Simulation summary

## Ti₃Co₇ (space group C2/m), at 10 GPa
r2SCAN meta-GGA results
calculated band gap: 0.00 eV

## MgHF (space group Ima2)
DFT (PBEsol) results
calculated band gap: 4.80 eV

## ZnV₂O₄ (space group R3m), FM state
DFT (PBEsol) results
net spin moment: 0.57 μ_B/atom

## TiNbPt₃Al₃ (space group Pmm2)
HSE06 hybrid DFT results
calculated band gap: 0.00 eV

## Ti₂SnN (space group P6₃/mmc), (0001) plane strained biaxially by +1%
N12 results
density of electronic states g(E) within roughly 0.2 eV on either side of the Fermi level: 0.712 states/eV per atom
strain energy per atom: 2.139 meV per atom
average of the two in-plane principal stresses (tension taken as positive): 2.864 GPa

## NiPtO₄ (space group P3̄m1), ε_[0001] = -1%, uniaxial
rVV10 results
remark: doubtful: the gap is so narrow that the bands may be inverted
electron effective mass: 1.20 m0

## Sn2Se3Te (space group P-6m2)
rev-vdW-DF2 results
heat of formation: -0.13 eV per atom

## C₆H₆N₂O₂ (space group Pna2₁)
PET-OMat-S+D3(BJ) (machine-learned potential) results
lowest optical-branch frequency at the BZ center (negative for an imaginary mode): 41.90 cm⁻¹

## PbSn₄Se₅ (space group R3̄m)
TM results
heat of formation: -0.47 eV per atom

## tetrafluoromethane phase II, (001) plane strained biaxially by +0.5%
r2SCAN+D3(BJ) results
volume per atom: 12.7 A^3/atom
experiment: unstrained CF4 (C2/c): volume 13.28 Å³/atom (diffraction)

## Rb₂Ag₂HfSe₄ (space group C222), using the Rb₂Ag₂HfS₄ cell parameters
revTPSS results
calculated band gap: 1.86 eV

## SnCd4SSe4 (space group R3m)
MGGAC results
remark: doubtful: the gap is so narrow that the bands may be crossed or inverted
calculated direct gap E_g,dir: 1.392 eV

## TaRh6Al5 (space group Cmmm)
r2SCAN meta-GGA results
heat of formation: -1.02 eV per atom

## Ga2AlAs2P (space group Imm2)
PET-MAD-S 1.6 (machine-learned potential) results
Voigt–Reuss–Hill shear modulus: 42.78 GPa
VRH Young's modulus: 106.6 GPa
Poisson's ratio (Voigt–Reuss–Hill average): 0.246
H_V (empirical estimate): 6.459 GPa
polycrystalline P-wave velocity: 5.394 km s⁻¹
polycrystalline transverse sound velocity: 3.129 km s⁻¹

## Hf2CoNiSi2Ge2 (space group Pm), Pm order with 50% unlike pairs
DFT (PBEsol) results
density of electronic states g(E) within roughly 0.4 eV on either side of the Fermi level: 0.385 states/eV per atom
total energy minus that of the Pm configuration in which 75% of pairs are unlike: 2.506 meV per atom

## alpha-tin(II) selenide (space group Pnma), under +2.25% shear between [100] and [001]
rev-vdW-DF2 results
electron effective mass: 0.16 m0